Q: What does DFT (LDA) give for ScAuO3 in Cmmm (remark: doubtful: it includes the strain energy of another functional's geometry)?
A: The formation enthalpy is -2.09 eV per atom.

Q: What does DFT (LDA) give for Ti2AlN in P63/mmc?
A: The average volume per atom is 12.5 Å3/atom.

Q: What does DFT (r2SCAN) give for YVO4 in I41/amd (at 3 GPa)?
A: The theoretical band gap is 3.32 eV.
In experiments on YVO4 (I41/amd) at ambient pressure, the optical gap is 4.0 eV (absorption edge, approximate).

Q: What does MACE-MPA-0 (machine-learned potential) give for FeCoSi2 in No. 123?
A: The average volume per atom is 10.2 Å3/atom.

Q: What does hybrid DFT (HSE06) give for Sn3GeSe4 in No. 6?
A: The theoretical min. direct gap is 1.441 eV.

Task: estimate the DFT (r2SCAN) result for ReB2-type RuB2 in P63/mmc (+1% uniaxial strain along [0001]) (remark: without LO-TO splitting).
Answer: top zone-centre optical mode 680 cm-1

Q: What does OFR2 give for Ta2MoPd in No. 225 (on the lattice of Hf2MoPd)?
A: The theoretical band gap is 0.00 eV.

Task: estimate the r2SCAN+rVV10 result for Cu3AlNi2 in No. 156 (on the lattice of Ru3AlNi2).
Answer: electronic density of states near the Fermi level (within about 0.2 eV) 0.592 states/eV per atom, spin polarization near the Fermi level -33.88 % and max. atomic spin moment m_s 0.890 Bohr magnetons

Q: What does PET-MAD-S 1.6 (machine-learned potential) give for Ba4Pt4ZnCd3 in No. 44?
A: The Voigt–Reuss–Hill shear modulus is 16.10 GPa, the Young's modulus (Voigt–Reuss–Hill average) is 43.80 GPa, the maximum phonon frequency at Γ (simulation cell) is 168.0 cm-1, the energy of mixing ΔE_mix (reference states: BaPtZn and BaPtCd, both in space group P63/mmc) is 3.952 meV atom⁻¹, the Hill-averaged Poisson ratio is 0.360 and the longitudinal wave velocity of the polycrystalline aggregate is 2.926 km/s.

Task: estimate the r2SCAN-L result for BaCu2GeS4 in P3121 (at 2 GPa).
Answer: theoretical band gap 1.40 eV
As measured, BaCu2GeS4 (P3121) at ambient pressure has a band gap of 2.47 eV (powder).

Task: estimate the DFT (PBEsol) result for Ga3AlN3As in No. 6.
Answer: lowest q = 0 optical phonon frequency ν_opt (minus sign if imaginary) 58.39 cm-1

Q: What does DFT (LDA) give for stannite-type CZGeS?
A: The average volume per atom is 17.7 Å3/atom.

Q: What does hybrid DFT (HSE06) give for AlInGa2S4Se2 in No. 1 (+2.4% uniaxial strain along [010], other dimensions held)?
A: The average nearest-neighbor distance ⟨d_NN⟩ is 2.333 Å, the shortest center-to-vertex distance in the Se coordination polyhedron is 2.323 Å and the longest Se bond length in the first coordination shell is 2.505 Å.

Task: estimate the hybrid DFT (HSE06) result for Cu2Ga2Se3S in No. 5 (at 1 GPa).
Answer: theoretical band gap 1.61 eV
Experiment gives CuGaS0.5Se1.5 (alloy, I-42d) at ambient pressure a band gap of 1.87 eV (experimental value quoted from Samanta).

Task: estimate the DFT (PBEsol) result for LaMnNbO6 in No. 149 (remark: doubtful).
Answer: CBM effective mass 5.50 mₑ

Task: estimate the DFT (r2SCAN) result for 2H delafossite silver aluminium oxide.
Answer: unit cell dimension a 2.879 Å, length of lattice vector c 12.25 Å, ρ_calc 6.298 g/cc, average nearest-neighbor distance ⟨d_NN⟩ 1.965 Å and average distance from Al to its 6 nearest neighbors 1.916 Å
Experiment gives AgAlO2 (P63/mmc) a = 2.896, c = 12.219 Å (structure determination).

Task: estimate the HSEsol result for Li4RaSb2 in No. 166 (+0.5% biaxial strain in the (0001) plane) (remark: without LO-TO splitting).
Answer: top zone-centre optical mode 362 cm-1

Task: estimate the DFT (PBEsol) result for AgAlSnS4 in I-4.
Answer: static k value 9.6

Task: estimate the DFT (r2SCAN) result for Fr2KYCl6 in Fm-3m (remark: doubtful).
Answer: directional harmonic mean hole mass ⟨1/m_h*⟩⁻¹ 2.493 mₑ

Task: estimate the DFT (PBEsol) result for rutile GeO2 in P42/mnm (-1% uniaxial strain along [110]).
Answer: average volume per atom 9.4 Å3/atom
Experiment gives unstrained GeO2 (P42/mnm) a volume of 9.23 Å³/atom (diffraction).

Q: What does SCAN+rVV10 give for LiTiNO in No. 59 (remark: doubtful: the cell isn't fully relaxed)?
A: The formation enthalpy is -2.37 eV per atom.

Q: What does DFT (LDA) give for NiPdAg2O4 in P2/m (remark: doubtful: it includes the strain energy of another functional's geometry)?
A: The energy of mixing ΔE_mix (reference states: PdAgO2 and NiAgO2, both in space group P2/m) is 28.36 meV atom⁻¹.

Q: What does DFT (r2SCAN) give for Cs3RbAu2P2 in No. 6 (-1.5% biaxial strain in the (001) plane) (remark: doubtful)?
A: The average electronic part of the relative permittivity is 6.219 and the static refractive index n(0) averaged over directions is 2.494.

Task: estimate the LDA+U result for Sr2CoZnO2Se2 in P3m1 (-1% uniaxial strain along [11-20]) (remark: not the ground state).
Answer: net magnetic moment μ 0.38 μB/atom

Q: What does DFT (LDA) give for YGe2TaO8 in No. 119?
A: The formation enthalpy is -2.74 eV per atom.

Task: estimate the PET-OMAD-S (machine-learned potential) result for BaSrFe4P4 in No. 65.
Answer: average volume per atom 16.6 Å3/atom

Q: What does DFT (r2SCAN) give for VRuPtPd in No. 47?
A: The ρ_calc is 13.41 g/cc, the average nearest-neighbor distance ⟨d_NN⟩ is 2.665 Å, the unit cell dimension a is 3.740 Å, the b lattice parameter is 3.799 Å, the length of lattice vector c is 3.952 Å and the ⟨d⟩ from the V site to its 12 NNs is 2.709 Å.

Task: estimate the PET-OMAD-S (machine-learned potential) result for LiICl2 in P63/mmc.
Answer: average volume per atom 25.6 Å3/atom

Task: estimate the DFT (r2SCAN) result for AgLiIn2Se4 in No. 82.
Answer: CBM effective mass 0.16 mₑ

Q: What does HSE06+D3 give for beta-indium(II) selenide (+1% uniaxial strain along [11-20], other dimensions held)?
A: The theoretical min. direct gap is 1.191 eV.
Measurements on unstrained InSe (P63/mmc) find a band gap of 1.27 eV (300 K, optical absorption).

Q: What does DFT (PBEsol) give for RbLiMgSe2 in No. 119?
A: The single-crystal elastic constant C13 is 12.11 GPa, the single-crystal elastic constant C33 is 37.63 GPa, the single-crystal elastic constant C44 is 8.47 GPa, the Hill-averaged Poisson ratio is 0.259, the longitudinal wave velocity of the polycrystalline aggregate is 3.446 km/s and the transverse elastic wave velocity in the polycrystal is 1.966 km/s.

Q: What does hybrid DFT (HSE06) give for Sc2CoGa in No. 123?
A: The net magnetic moment μ is 0.26 μB/atom.